Computed values

PdO₂F₂ (space group P-1, No. 2), at 2 gigapascals
functional: rev-vdW-DF2
V/N: 12.1 Å³/atom

SnTi₂S₃Se₃ (space group P3m1, No. 156), uniaxial strain ε = -1% along [1-100]
functional: rev-vdW-DF2
V/N: 21.6 Å³/atom

delafossite AlCuO₂ (space group R-3m, No. 166), uniaxial strain ε = -1% along [0001]
functional: DFT-LDA
V/N: 9.6 Å³/atom
experiment: unstrained AlCuO2 (R-3m): volume 10.04 Å³/atom (diffraction)

Ni₁₄CoMn (space group Amm2, No. 38), uniaxial strain ε = -1.2% along [010]
functional: DFT (PBEsol)
V/N: 10.4 Å³/atom

B₄P₃Sb (space group Amm2, No. 38)
functional: DFT-LDA
V/N: 12.7 Å³/atom

C7H5P (space group Pc)
functional: HSE06+D3
V/N: 12.4 Å³/atom

Y₆N₅F (space group C2/m, No. 12), (001) in-plane biaxial strain of -2%
functional: DFT (r2SCAN)
V/N: 14.3 Å³/atom

Ti3Ru2Cu (space group P4/mmm)
functional: DFT (PBEsol)
V/N: 14.1 Å³/atom